First-principles data

Formula	Space group	Method	Cell volume per atom [Å3/atom]	expt.
CrSi2-type tantalum digermanide	-	r2SCAN+rVV10	15.9	volume 15.79 Å³/atom (diffraction)
NbIrSn	F-43m	r2SCAN	19.9	-
Cs2LiInBi2	P-4m2	r2SCAN+rVV10	37.3	-
Ba11Ir4O24	I41/a	r2SCAN	16.1	-